tetragonal SrTiO₃ was studied in HSE06, where its calculated band gap equals 3.37 eV. Experimentally, it has a band gap of 3.26 eV (perovskite, single crystal, 3 K, optical absorption). Within HSE06, Sc₃TiIn₄ (space group I4/mmm) is found to have a net moment of 0.37 μB/atom. CdHgSTe (space group R3m) (-3.6% biaxial strain in the (10-10) plane) was studied in HISS, where its calculated band gap equals 0.17 eV. InGa₂AlSb₄ (space group I4̄) ([110] axis strained uniaxially by +2%) was studied in PBEsol, where its volume equals 30.4 Å³/atom. Ga₃AsSb₂ (space group P3m1) (pressurized to 6 GPa) was studied in GAM, where its volume equals 26.3 Å³/atom. Within mBEEF, Ti3CN2 (space group P-3m1) (remark: doubtful: it includes the strain energy of another functional's geometry) is found to have an energy of formation of -1.56 eV/atom. Within r2SCAN+rVV10, CoAu₅ (space group Cmmm) (remark: not the ground state) is found to have a density of states within about 0.2 eV of the Fermi level of 0.315 states/eV per atom, a spin polarisation near the Fermi level of -20.93 % and a largest spin moment on one atom of 2.051 μB. Within PBEsol, SrBi2O6 (space group P-31m) is found to have a volume of 16.0 Å³/atom. Experiment gives it a volume of 15.77 Å³/atom (diffraction). Within LDA, PdAu (space group Pmma) is found to have a calculated band gap of 0.00 eV. LuGaAl2S6 (space group R3m) was studied in r2SCAN+D3(BJ)-ATM (remark: doubtful: it includes the strain energy of another functional's geometry), where its energy of formation equals -1.43 eV/atom. Within MS2, InAl₂NP₂ (space group I4̄m2) is found to have a hole mass (harmonic mean over directions) of 0.260 m_e. MgSc2GeN4 (space group I-42m) (on the lattice of MgSc2SiN4) was studied in r2SCAN+D3(BJ), where its lowest optical phonon at the zone centre (negative if imaginary) equals 237.9 cm⁻¹, its mean electronic relative permittivity equals 5.473, its long-wavelength refractive index (mean over directions) equals 2.340 and its birefringence (extraordinary less ordinary index) equals 0.028. Within PBEsol, Sn₃As₂SeS₅ (space group P1) is found to have an energy of formation of -0.27 eV/atom. Within optPBE-vdW, Ti₃SSe₅ (space group P3m1) is found to have a density of states within about 0.2 eV of the Fermi level of 0.308 states/eV per atom. Within HSE12s, InGaSb₂O₈ (space group P1̄) is found to have a hole mass (harmonic mean over directions) of 1.399 m_e, a shear modulus (Hill average) of 108.5 GPa, a Young's modulus (Hill average) of 278.6 GPa, a highest zone-centre vibration of the computed cell of 837.6 cm⁻¹, an energy of mixing from GaSbO4 and InSbO4 in the P21/c structure of 15.44 meV/atom and a Poisson's ratio (Hill average) of 0.284. MgHg2ZnS4 (space group R3m) was studied in r2SCAN (remark: doubtful), where its mean lattice thermal conductivity at 300 K equals 2.148 W/(m K), its lattice thermal conductivity along the c axis at 300 K equals 0.995 W/(m K) and its mean lattice thermal conductivity at 300 K with a single isotope of each element equals 2.186 W/(m K). Within rev-vdW-DF2, TaSnSe₂ (space group P6̄m2) is found to have an elastic constant C13 of 22.56 GPa, an elastic constant C33 of 148.3 GPa, an elastic constant C44 of 6.04 GPa and a Poisson's ratio (Hill average) of 0.336. Within optB88-vdW, Hf₄AsC₂S (space group P6̄m2) is found to have a density of states within about 0.2 eV of the Fermi level of 0.345 states/eV per atom. In5AlP6 (space group Pmm2) was studied in r2SCAN (remark: without LO-TO splitting), where its top optical phonon equals 416 cm-1. MgSc₂Ni (space group P4/mmm) was studied in LDA, where its volume equals 18.3 Å³/atom. Zr₃C₂N (space group P3̄m1) was studied in optB86b-vdW, where its volume equals 12.7 Å³/atom. Within optB88-vdW, ScRhPt₂ (space group P4/mmm) ([100] axis strained uniaxially by -2%) is found to have a volume of 15.7 Å³/atom. Ga3Al2P5 (space group I-4m2) was studied in PBEsol (remark: without LO-TO splitting), where its top optical phonon equals 467 cm-1. Within LDA, Ga₂AlBP₄ (space group Amm2) is found to have a calculated smallest direct gap of 0.940 eV.